First-principles data

At the GGA-PBEsol level, Ta3CN2 (Amm2, no. 38) (+0.8% uniaxial strain parallel to [100]) shows a cell parameter a of 2.936 Å, a b-axis lattice constant of 9.140 Å, a c-axis lattice parameter of 5.161 Å, a ρ of 13.98 g/cm³, an average nearest-neighbour interatomic distance of 2.088 Å and a shortest bond length from Ta to its first coordination sphere of 2.035 Å.
At the GGA-PBEsol level, barium selenate (BaSeO4) (F-43m, no. 216) (at a pressure of 10 GPa) shows a cell parameter a of 7.221 Å, a ρ of 4.944 g/cm³, an average nearest-neighbour interatomic distance of 1.864 Å, a shortest bond length from Ba to its first coordination sphere of 2.981 Å, a longest Ba–neighbour distance in the first coordination sphere of 2.981 Å and a volume change of -13.59 %.
According to GGA-PBE, argutite (germanium oxide) (-4.5% uniaxial strain parallel to [001]) has a cell parameter a of 4.548 Å, a c-axis lattice parameter of 2.763 Å, a ρ of 6.080 g/cm³, a longest Ge–neighbour distance in the first coordination sphere of 1.982 Å and an avg. transverse strain εT of 1.800 %. When unstrained GeO2 (P42/mnm) is measured, a = 4.396 Å (298 K, X-ray powder diffraction). When unstrained GeO2 (α, tetragonal, P42/mnm) is measured, the density is 6.239 g/cm³ (293 K).
At the GGA-PBEsol level, Pd3AuSn2 (P-3m1, no. 164) shows a cell parameter a of 4.545 Å, a c-axis lattice parameter of 5.700 Å, a ρ of 12.27 g/cm³, an average nearest-neighbour interatomic distance of 2.722 Å, a shortest bond length from Sn to its first coordination sphere of 2.658 Å and a longest Sn–neighbour distance in the first coordination sphere of 3.098 Å.
According to GGA-PBEsol, RuFe2Ni (P4/mmm, no. 123) (+3% uniaxial strain parallel to [001]) has a cell parameter a of 2.949 Å, a c-axis lattice parameter of 5.353 Å, a ρ of 9.683 g/cm³, an average nearest-neighbour interatomic distance of 2.454 Å, a shortest bond length from Ru to its first coordination sphere of 2.529 Å and a longest Ru–neighbour distance in the first coordination sphere of 2.676 Å.
According to GGA-PBEsol, Pt3Cd3In2 (Pmm2) has a cell parameter a of 4.544 Å, a b-axis lattice constant of 5.904 Å, a c-axis lattice parameter of 5.350 Å, a ρ of 13.33 g/cm³ and an average nearest-neighbour interatomic distance of 2.854 Å.
At the GGA-PBE level, hexagonal zinc telluride (P6_3mc, no. 186) (under biaxial strain of +1% in the (0001) plane) shows a cell parameter a of 4.403 Å, a c-axis lattice parameter of 7.140 Å, a ρ of 5.346 g/cm³, an average nearest-neighbour interatomic distance of 2.684 Å, a shortest bond length from Te to its first coordination sphere of 2.684 Å and a longest Te–neighbour distance in the first coordination sphere of 2.692 Å. Experimentally, unstrained ZnTe (F-43m) has a density of 5.7 g/cm³ (300 K). Experimentally, unstrained ZnTe (P63mc) has a = 4.27, c = 6.99 Å (diffraction).
At the GGA-PBEsol level, Pd3NiGe2Si2 (Pm) shows a cell parameter a of 5.553 Å, a b-axis lattice constant of 3.464 Å, a c-axis lattice parameter of 6.051 Å, a ρ of 8.264 g/cm³, an average nearest-neighbour interatomic distance of 2.401 Å and a β (conventional cell) of 90.03 deg.